Computed values

CaAuGe (P63/mmc) by r²SCAN => crystal density 7.63 g cm⁻³, atomisation energy per atom 3.85 eV per atom, total DOS at the Fermi energy 0.405 per eV per atom
BaGa2O3S (Imm2) by r²SCAN => crystal density 4.84 g cm⁻³, formation energy ΔE_cp relative to the most competing phases 14 meV/atom, atomisation energy per atom 4.93 eV per atom
CaMgAsH (P3m1) by r²SCAN => magnetic moment per atom 0.00 μ_B/atom
CuMo3Te3I (P-1) by r2SCAN+D4 => crystal density 7.36 g cm⁻³, formation energy ΔE_cp relative to the most competing phases 53 meV/atom
rhodium orthovanadate (RhVO4) (I4_1md) by r²SCAN => crystal density 5.96 g cm⁻³, formation energy ΔE_cp relative to the most competing phases 18 meV/atom, atomisation energy per atom 5.41 eV per atom
Ba4GeTe2 (I-42d) by r²SCAN => calculated band gap 0.81 eV
sodium antimony hexafluoride (NaSbF6) (R-3) by r2SCAN, with polar phonons by Feynman's polaron => m_p* (large electron polaron) 2.618 mₑ
Pr2MgAu4Hg3 (R-3m) by r²SCAN => heat of formation -0.58 eV per atom
SrRuCdH6 (F-43m) by r²SCAN => cell volume per atom 10.4 Å³ per atom
MgRh6P4 (P-6m2) by r2SCAN+rVV10, from the optical spectrum => Drude plasma energy ħω_p 2.70 eV
KSrF3 (R3c) by r2SCAN, of the electrons alone, at long wavelengths => optical refractive index 1.396, n_max − n_min 0.006
MgPd2Cd (P4/mmm) by phonons alone in PBEsol, at 300 K => electron mean free path λ (300 K) 30.8 nm
antiperovskite Ca3BiN (Pm-3m) by HSE => calculated smallest direct gap 1.05 eV
α-LaS2 (P21/c) by an independent-particle absorption spectrum (r2SCAN+rVV10, shifted to HSE06's gap) => refractive-index anisotropy at 589 nm 0.482, n(589 nm) 3.01, calculated absorption onset offset E_onset − E_g 1.43 eV
Ba3Au2 (P4/mbm) by r2SCAN with the coupling to phonons => electronic specific heat coefficient γ calculated with r2SCAN 7.11 mJ/(mol K²)
LiPtH2 (I41/amd) by r²SCAN => heat of formation -0.35 eV per atom
CsRb3NaH5 (P4/nmm) by r²SCAN => lowest direct bandgap of the r²SCAN bands used as model input 3.34 eV
La3NS3 (Pnma) by r²SCAN => ε_inf 6.39, frequency of the lowest Γ-point optical mode 43 cm⁻¹, ω_max(Γ) with LO–TO splitting 513 cm⁻¹, average polar-mode frequency ⟨ω⟩ 145 cm⁻¹
Na2CdZnF6 (R3) by DFT-LDA => heat of formation -2.61 eV per atom
CsAs4O6Cl (P6/mmm) by the Bethe-Salpeter equation (on r2SCAN's bands) => total oscillator strength of the first bright excitonic transition 5.88 per nm³, energy of the lowest singlet exciton relative to the lowest triplet 656.8 meV, oscillator strength of the first bright exciton along its strongest polarization direction 8.8 per nm³, lowest singlet exciton binding energy from the Bethe–Salpeter equation 0.828 eV, E(first bright exciton) − E(S_1) 0.000 meV, energy spacing from the lowest singlet exciton (S_1) to the first nondark one 0.000 meV
HfTc2Si (Fm-3m) by r²SCAN => crystal density 11.24 g cm⁻³, formation energy ΔE_cp relative to the most competing phases 277 meV/atom, total DOS at the Fermi energy 1.00 per eV per atom
LiAg2CoF6 (P-1) by r2SCAN+U => highest magnetic moment on any atom 3.09 Bohr magnetons, net magnetization 0.00 T
TmTl7 (Im-3m) by r²SCAN (remark: 4f moments left out) => magnetic moment per atom 0.00 μ_B/atom
GaO (Pnnm) by r2SCAN+rVV10 => calculated Kane parameter E_p for the transition across the lowest direct bandgap 3.72 eV
K2MgGeF6 (Fm-3m) by r²SCAN => cell volume per atom 14.7 Å³ per atom
MgPdIn (Pnma) by r2SCAN, from the optical spectrum => Drude plasma energy ħω_p 5.86 eV
ErNb4C5 (R-3m) by r²SCAN (remark: 4f moments left out) => magnetic moment per atom 0.00 μ_B/atom
α-bismuth orthoniobate by HSE (remark: without LO-TO splitting) => highest phonon wavenumber at q = 0 (without LO–TO splitting) 907 cm⁻¹ [measured: highest zone-centre phonon = 894 cm⁻¹ (powder, Raman scattering at room temperature)]
LuWN3 (Pna2_1) by r2SCAN, of the electrons alone, at long wavelengths => n_max − n_min 0.178, optical refractive index 3.408
Nb4AlGeC2 (P-6m2) by r²SCAN => ρ(300 K) 20.4 μΩ cm
MgIn2Te (P4/mmm) by r2SCAN+rVV10 => solar-weighted absorptance of a planar surface 33 %, plasmonic FOM (−Re ε/Im ε) at 633 nm 0.09, power reflection coefficient at 633 nm 63 %, visible light transmission (VLT) at 10 nm film thickness 25 %, absolute reflectance anisotropy between polarizations at 633 nm 23 points
Na2Cd(CO3)2 (R-3) by HSE06+D3 => calculated band gap 5.11 eV